Computed values

Compound, Symmetry, Functional, Volume per atom [Å³ per atom], lab value
monoclinic Ir3Zn7, "C2/m, No. 12", DFT (PBEsol), 13, -
tetragonal CuGaAl, "P4/nmm, No. 129", r2SCAN+D3(BJ), 15, -
monoclinic Ca2ZrSnP4, "P2/m, No. 10", MACE-MPA-0 (machine-learned potential), 22, -
Mg2Hg3Te4Se, I-4m2, DFT (PBEsol), 33, -
tetragonal LaPtAuAl2, "P4/nmm, No. 129", PET-OMAD-S (machine-learned potential), 20, -
monoclinic MgZnGaPN4, "Pc, No. 7", PET-OMAD-S+D3(BJ) (machine-learned potential), 11, -
alpha-ZrSi, "Pnma, No. 62", r2SCAN meta-GGA, 18, volume = 17.41 Å³/atom (diffraction)
tetragonal La4PSe3, "I4/mmm, No. 139", DFT (PBEsol), 27, -
tetragonal Pd4S, "P-421c, No. 114", DFT (PBEsol), 14, -
monoclinic SrMgCu2Si2, "C2/m, No. 12", DFT (PBEsol), 18, -
Ba2Sr2O3, Cmm2, DFT (PBEsol), 28, -
Sn14SiC, I-42m, DFT (PBEsol), 31, -
tetragonal Cs2WOCl5, "I4mm, No. 107", PET-MAD-S 1.6 (machine-learned potential), 30, -
tetragonal K3InBr4, "I4/mmm, No. 139", r2SCAN meta-GGA, 36, -
CuAl2-type CuIn2, "I4/mcm, No. 140", DFT (PBEsol), 19, -
rhombohedral ZrRu3C, "R-3m, No. 166", SevenNet-l3i5 (machine-learned potential), 14, -
monoclinic TaNb2Mo2W, "C2/m, No. 12", DFT (PBEsol), 16, -
monoclinic Cu2NiGeO5, "C2/m, No. 12", PET-OMat-S (machine-learned potential), 12, -
Ti3Fe2Al, P4/mmm, r2SCAN meta-GGA, 14, -
monoclinic Nb4Ru5Ni, "C2/m, No. 12", PET-OMat-S (machine-learned potential), 15, -
MgScRhPt, P-42m, r2SCAN meta-GGA, 16, -
cubic RuCoGa2, "Fm-3m, No. 225", SevenNet-l3i5 (machine-learned potential), 13, -
orthorhombic Rb2TlBr3, "Immm, No. 71", r2SCAN meta-GGA, 40, -
rhombohedral RbLi2YCl6, "R-3, No. 148", DFT (PBEsol), 28, -
tetragonal Sc2Rh4InAl, "P4/mmm, No. 123", r2SCAN meta-GGA, 16, -
tetragonal Sc2PN, "P4/mmm, No. 123", DFT (PBEsol), 15, -
orthorhombic In3GaP2Sb2, "Amm2, No. 38", MS2, 28, -
AuBe5-type UNi5, -, DFT (PBEsol), 12, -
zinc-blende HgSe, -, PET-OMat-S (machine-learned potential), 31, volume = 28.07 Å³/atom (diffraction)
orthorhombic BaBF5, "Pmn21, No. 31", HSE06 hybrid DFT, 14, -
rutile VO2, P42/mnm, DFT (PBEsol), 10, volume = 9.77 Å³/atom (diffraction)
tetragonal Ni2Al3, "I4/mmm, No. 139", MEAM (force field), 13, -